First-principles data

NaCo4O5 (Pm) was studied in r2SCAN+U, where its crystal density equals 5.89 g/cm³ and its ΔE vs. competing phases equals 27 meV/atom.
CdPoO3 (R-3) was studied in r2SCAN+rVV10, where its total magnetic moment per atom equals 0.00 μ_B/atom.
SnIr3Np2 (P6_3/mmc) was studied in DFT-r2SCAN, where its V/N equals 19.2 Å^3/atom.
Within DFT-r2SCAN, strontium metatantalate (P6_3/mcm) is found to have a ΔE vs. competing phases of 40 meV/atom.
Ba2HfZrO6 (Fm-3m) was studied in DFT-r2SCAN, where its crystal density equals 7.22 g/cm³, its ΔE vs. competing phases equals 0 meV/atom and its cohesive energy of the solid equals 6.94 eV atom⁻¹.
Within DFT-r2SCAN, Ba2YAsO6 (Fm-3m) is found to have a formation energy of -2.84 eV atom⁻¹.
Ni2MnTeO6 (R3) was studied in r2SCAN+U, where its formation energy equals -1.41 eV atom⁻¹.
Fe2CuNaS4 (P2_1) was studied in DFT-r2SCAN, where its energy of the lowest non-altermagnetic order relative to the lowest altermagnetic order equals 67.1 meV per magnetic atom, its average AM spin splitting equals 0.032 eV and its largest altermagnetic splitting between spin-up and spin-down bands equals 0.19 eV.
Within r2SCAN+U, MoAgF8 (P4/n) (remark: the magnetic order is undecided) is found to have a magnetic polarization J of 0.09 T and an E(lowest non-FM order) − E(FM) of 0.0 meV per magnetic atom.
Within r2SCAN+rVV10, PbHfS3 (Pnma) is found to have a formation energy of -1.37 eV atom⁻¹.
In experiments on Hg3Te2Cl2 (I213), the volume is 29.01 Å³/atom (diffraction). Hg3Te2Cl2 (I213) was studied in DFT-PBE, where its V/N equals 32.4 Å^3/atom.
Within DFT-HSE06, NaK2Se2Br (P6_3/mmc) is found to have a calculated direct band gap of 2.20 eV.
Within DFT-r2SCAN, the (001) D022 Pd3V surface (I4/mmm) is found to have a WF of 4.48 eV.
FeO2H2F (P1) was studied in DFT-r2SCAN, where its maximum magnetic moment on an individual atom equals 3.89 μB, its magnetic polarization J equals 0.00 T and its E(lowest non-FM order) − E(FM) equals -227 meV per magnetic atom.
Within DFT-PBE, MgAg3Ga2 (P-3m1) is found to have a V/N of 18.0 Å^3/atom.
Within r2SCAN+rVV10, CsSbSe2 (P2_1/c) is found to have a formation energy of -0.85 eV atom⁻¹.